Calculated properties

Q: What does DFT-HSE06 give for hexagonal Ba₃SiSe₅ (P6₃mc)?
A: The computed band gap is 2.18 eV.
In the lab, Ba3SiSe5 (orthorhombic, Pnma) shows a band gap of 2.58 eV.

Task: estimate the DFT-HSE06 result for cubic YFe₅O₈ (F-43m).
Answer: computed band gap 0.00 eV

Task: estimate the HSEsol result for orthorhombic VO (Pmmn).
Answer: computed band gap 3.12 eV

Q: What does DFT-r2SCAN give for Sr3Ca3Al4Te2O18 (P321)?
A: The computed band gap is 2.75 eV.

Q: What does DD-r2SCANH give for monoclinic Sc₂Ti₂O₇ (C2/m)?
A: The computed band gap is 6.38 eV.

Q: What does HSEsol give for orthorhombic MgSnN₂ (Pna2₁)?
A: The computed band gap is 2.34 eV.
As measured, MgSnN2 (alloy, Fm-3m) has a band gap of 2.3 eV.

Q: What does DFT-HSE06 give for hexagonal ordered Rb₀.₅Na₀.₅S (P-62m)?
A: The computed band gap is 2.31 eV.

Q: What does optB86b-vdW give for rhombohedral YZn₂AlSe₅ (R3m)?
A: The computed band gap is 0.39 eV.

Q: What does r2SCAN+U give for monoclinic Cs₂BiCu₃F₁₁ (Pm)?
A: The computed band gap is 2.76 eV.

Q: What does DFT-r2SCAN give for MgPdW2O8 (P42/mmc)?
A: The computed band gap is 2.17 eV.

Task: estimate the SCAN result for triclinic VO₂F (P1).
Answer: computed band gap 2.01 eV

Q: What does DFT-r2SCAN give for monoclinic LiAg₆Ni₄O₁₂ (P2/m)?
A: The computed band gap is 0.00 eV.

Task: estimate the r2SCANh result for alpha-NbO₂.
Answer: computed band gap 1.38 eV
As measured, it has a band gap of 0.88 eV.

Q: What does DFT-HSE06 give for Mg2CoO4 (Fd-3m)?
A: The computed band gap is 2.58 eV.

Q: What does G0W0 with spin-orbit coupling give for Be2GaAl5Si2N10 (P21)?
A: The computed band gap is 6.65 eV.

Task: estimate the r2SCAN+rVV10 result for hexagonal MoMnSb₂ (P6₃/m).
Answer: computed band gap 0.00 eV